PBEsol predicts that ZnI2O6 in #4 (-0.75% equibiaxial strain in (001)) has a calculated direct band gap of 2.934 eV.
r2SCAN+D3(BJ) gives wurtzite aluminium antimonide in #186 a formation energy of -0.23 eV per atom. When AlSb (F-43m) is measured, the formation enthalpy is -50.2 kJ/mol.
r2SCAN gives baddeleyite-type TaNO (uniaxial strain ε = -1.2% along [001]) (remark: doubtful) a reciprocal of the direction-averaged inverse hole effective mass of 1.220 mₑ.
PBEsol gives Al2B2N3P in P3m1 (on the lattice of Ga2B2N3P) a calculated band-gap energy of 0.74 eV.
LDA gives Ba2ZrTiO6 in Fm-3m (at 10 GPa) a calculated band-gap energy of 2.37 eV. As measured, Ba2ZrTiO6 (alloy, Pm-3m) at ambient pressure has a band gap of 3.3 eV (diffuse reflectance).
MACE-MPA-0 (machine-learned potential) predicts that Zr2Ge2TeO in #99 (pressure: 5 GPa) has an average volume per atom of 17.9 Å3/atom.
PBE gives rutile MgF2 in P42/mnm (+1.6% uniaxial strain along [110]) a static k value of 5.5. As measured, unstrained MgF2 (P42/mnm) has a static permittivity of 5.5.
MS2 predicts that a sheet of NbSnSe2Te2 (+1.2% biaxial strain in its plane) has a calculated band-gap energy of 0.00 eV.